DFT results

Measurements on unstrained ZnS (phase not stated) find an electronic permittivity of 5. Measurements on unstrained ZnS (zincblende, F-43m) find a refractive index of 2.25 (at 10600 nm).
Q: What does r2SCAN+D4 give for 8H-ZnS ((11-20) in-plane biaxial strain of +1.6%)?
A: The mean electronic dielectric constant ε∞ is 5.426 and the polarization-averaged long-wavelength refractive index is 2.329.

Q: What does GGA-PBEsol give for orthorhombic KInH2 (Cmcm, no. 63) (remark: doubtful)?
A: The mean electronic dielectric constant ε∞ is 6.148 and the polarization-averaged long-wavelength refractive index is 2.479.

Task: estimate the GGA-PBEsol result for tetragonal NaPdPS4 (I4/mcm, no. 140).
Answer: mean electronic dielectric constant ε∞ 5.864 and polarization-averaged long-wavelength refractive index 2.421

Task: estimate the DFT-LDA result for orthorhombic Rb2PbBrI3 (Immm, no. 71) (remark: doubtful).
Answer: mean electronic dielectric constant ε∞ 4.418 and polarization-averaged long-wavelength refractive index 2.102

Experiment gives SrI2 (Pbca) a refractive index of 2.05 (at 435 nm, Eu-doped scintillator, at emission maximum).
Q: What does r²SCAN give for SrI2 (P-62m)?
A: The mean electronic dielectric constant ε∞ is 4.155, the polarization-averaged long-wavelength refractive index is 2.038 and the birefringence (ne − no) is -0.020.

Task: estimate the r2SCAN+D3(BJ)-ATM result for Cs2Au2ZnHgTe4 (C222).
Answer: mean electronic dielectric constant ε∞ 6.360 and polarization-averaged long-wavelength refractive index 2.522

Q: What does GGA-PBEsol give for trigonal CsLiTeCl6 (P312, no. 149)?
A: The mean electronic dielectric constant ε∞ is 3.080, the polarization-averaged long-wavelength refractive index is 1.755 and the birefringence (ne − no) is -0.128.

When BaO (Fm-3m) is measured, the electronic permittivity is 3.83 and the refractive index is 1.98 (at 589.3 nm, 293 K).
Q: What does DFT-LDA give for rock-salt BaO?
A: The mean electronic dielectric constant ε∞ is 4.310, the polarization-averaged long-wavelength refractive index is 2.076 and the birefringence (ne − no) is 0.000.